[DFT-r2SCAN] CuZn2MnSe4 [I-42m]: rms displacement at 298 K (Se, c) = 0.109 Å, rms displacement at 298 K (Se, perpendicular to c) = 0.109 Å
[DFT-r2SCAN] Rh2 Si1 [Pnma] (remark: without LO-TO splitting): highest zone-center phonon frequency = 368 cm-1
[DFT-r2SCAN] half-Heusler TiRhSb (remark: signs depend on the cell's orientation): second-harmonic coefficient (d14) = 13.1 pm/V
[HSE06 + spin-orbit coupling] SiO2 [R-3], holes (remark: The holes are so heavy that they may hop rather than move in bands, which the calculation assumes): Seebeck coefficient at 600 K (doping 1e+18 per cm³) = 794 μV/K, Seebeck coefficient at 600 K (doping 1e+19 per cm³) = 596 μV/K, Seebeck coefficient at 600 K (doping 1e+20 per cm³) = 397 μV/K, Seebeck coefficient at 600 K (doping 1e+21 per cm³) = 196 μV/K
[DFT-r2SCAN] uranium trioxide (UO₃) [Pm3̄m]: formation energy = -3.22 eV/atom; vs observed: formation enthalpy = -1213.5 kJ/mol (δ, ReO3 structure, 298 K)
[DFT-r2SCAN] Ba2 C3 Cs2 O9 [I2₁3]: highest polar longitudinal frequency = 1484 cm-1
[DFT-r2SCAN] Ca3Sn2O7 [Cmc21]: highest phonon frequency = 715 cm-1, mean phonon frequency = 330 cm-1, Debye temperature of the mean phonon frequency = 634 K, widest phonon gap = 53 cm-1, zero point energy = 61.4 meV/atom, isochoric specific heat at 298 K = 0.506 J/(g K)
[DFT-r2SCAN] BaNbSbO6 [P-31c]: nearest neighbours (Sb–O) = 1.99 Å, nearest neighbours (Nb–O) = 2.00 Å, nearest neighbours (Ba–O) = 2.73 Å
[r2SCAN + spin-orbit coupling] As1 Mg1 Sb1 Sr2 [Cmc2₁]: undoped conductivity over relaxation time (a, 600 K) = 0.00013 ×10¹⁸ per Ω m s, undoped conductivity over relaxation time (a, 900 K) = 0.010 ×10¹⁸ per Ω m s, undoped conductivity over relaxation time (b, 600 K) = 1.9e-05 ×10¹⁸ per Ω m s, undoped conductivity over relaxation time (b, 900 K) = 0.0014 ×10¹⁸ per Ω m s, undoped conductivity over relaxation time (c, 600 K) = 3e-05 ×10¹⁸ per Ω m s, undoped conductivity over relaxation time (c, 900 K) = 0.0026 ×10¹⁸ per Ω m s
[HSE06 + spin-orbit coupling] ScOF [P21/c], electrons (remark: The electrons are so heavy that they may hop rather than move in bands, which the calculation assumes): Seebeck coefficient at 900 K (doping 1e+18 per cm³) = -873 μV/K, Seebeck coefficient at 900 K (doping 1e+19 per cm³) = -674 μV/K, Seebeck coefficient at 900 K (doping 1e+20 per cm³) = -476 μV/K, Seebeck coefficient at 900 K (doping 1e+21 per cm³) = -278 μV/K
[DFT-r2SCAN] H-LaBO3 [P21/m] (remark: without LO-TO splitting): highest zone-center phonon frequency = 1273 cm-1
[DFT-r2SCAN] ordered Hf₀.₅Ti₀.₅O₂ [P2/c]: highest mode slope = 3.5 cm-1/GPa, highest mode Gruneisen parameter = 0.79, bulk modulus = 179 GPa; vs observed: Hf0.5Ti0.5O2 (columbite-type (alpha-PbO2), disordered cations, Pbcn): bulk modulus = 147 GPa (ceramic, 300 K, high-pressure x-ray diffraction)
[DFT-r2SCAN] L12 TaRh₃ [Pm3̄m]: electron phonon coupling lambda = 0.24, three lowest branches share of lambda = 16 %, superconducting temperature = 0.00 K, superconducting temperature anisotropic = 0.00 K, Sommerfeld coefficient with phonon enhancement = 5.4 mJ/(K² mol of formula units), states of both spins at Fermi level = 0.46 per eV per atom
[DFT-r2SCAN] Ba1 Ca2 O8 V2 [R3̄], at 600 K: lattice thermal conductivity = 1.4 W/(m K), isotopically pure lattice thermal conductivity = 1.4 W/(m K), lattice thermal conductivity in 100 nm grains = 1.3 W/(m K), lattice thermal diffusivity = 0.51 mm²/s, isochoric heat capacity = 2.79 MJ/(m³ K), heat capacity weighted anharmonic linewidth percent of frequency = 6.4
[DFT-r2SCAN] Mg3 O7 Ti2 [Cmc2₁]: elastic constant (C11) = 311 GPa, elastic constant (C12) = 91.4 GPa, elastic constant (C13) = 116 GPa, elastic constant (C22) = 287 GPa, elastic constant (C23) = 101 GPa, elastic constant (C33) = 327 GPa
[DFT-r2SCAN] MgCdSi2As4 [I-4]: highest polar longitudinal frequency = 407 cm-1
[r2SCAN + spin-orbit coupling] irarsite (IrAsS) [P2₁3], hole carriers: Seebeck coefficient at 900 K (doping 1e+18 per cm³) = 780 μV/K, Seebeck coefficient at 900 K (doping 1e+19 per cm³) = 582 μV/K, Seebeck coefficient at 900 K (doping 1e+20 per cm³) = 386 μV/K, Seebeck coefficient at 900 K (doping 1e+21 per cm³) = 203 μV/K
[r2SCAN + spin-orbit coupling] C1 N1 Th1 [C2/m], hole carriers: Seebeck coefficient at 300 K (doping 1e+18 per cm³) = 624 μV/K, Seebeck coefficient at 300 K (doping 1e+19 per cm³) = 426 μV/K, Seebeck coefficient at 300 K (doping 1e+20 per cm³) = 228 μV/K, Seebeck coefficient at 300 K (doping 1e+21 per cm³) = 54 μV/K
[HSE06 + spin-orbit coupling] O6 Pt1 Sr2 Te1 [C2/m], n-type carriers: Seebeck coefficient at 900 K (doping 1e+18 per cm³) = -756 μV/K, Seebeck coefficient at 900 K (doping 1e+19 per cm³) = -558 μV/K, Seebeck coefficient at 900 K (doping 1e+20 per cm³) = -363 μV/K, Seebeck coefficient at 900 K (doping 1e+21 per cm³) = -184 μV/K
[HSE06 + spin-orbit coupling] Cl6 Cs4 Pb1 [R3̄c], n-type carriers (remark: The electrons are so heavy that they may hop rather than move in bands, which the calculation assumes): highest power factor over relaxation time (300 K) = 3.0 ×10¹⁰ W/(m K² s), highest power factor over relaxation time (600 K) = 2.1 ×10¹⁰ W/(m K² s), highest power factor over relaxation time (900 K) = 1.5 ×10¹⁰ W/(m K² s)
[HSE06 + spin-orbit coupling] Ag2 S2 Sn1 Te1 [Imm2], hole carriers: highest power factor over relaxation time (with a coefficient of at least 100 microvolt per K, 300 K) = 6.4 ×10¹⁰ W/(m K² s)
[r2SCAN+rVV10] Al1 Ga2 Te3 [C2/m], at 600 K: median speed (heat carriers along the best direction) = 1.4 km/s, median lifetime (heat carriers along the best direction) = 14 ps
[DFT-r2SCAN] As2 Ca1 Cu1 O7 [P2₁/c]: rms displacement along one axis at 298 K (Ca) = 0.094 Å, rms displacement along one axis at 298 K (Cu) = 0.083 Å, rms displacement along one axis at 298 K (As) = 0.074 Å, rms displacement along one axis at 298 K (O) = 0.102 Å
[r2SCAN+U] Bi1 O5 P1 V1 [P1̄]: rms displacement along one axis at 0 K (Bi) = 0.031 Å, rms displacement along one axis at 0 K (V) = 0.040 Å, rms displacement along one axis at 0 K (P) = 0.040 Å, rms displacement along one axis at 0 K (O) = 0.057 Å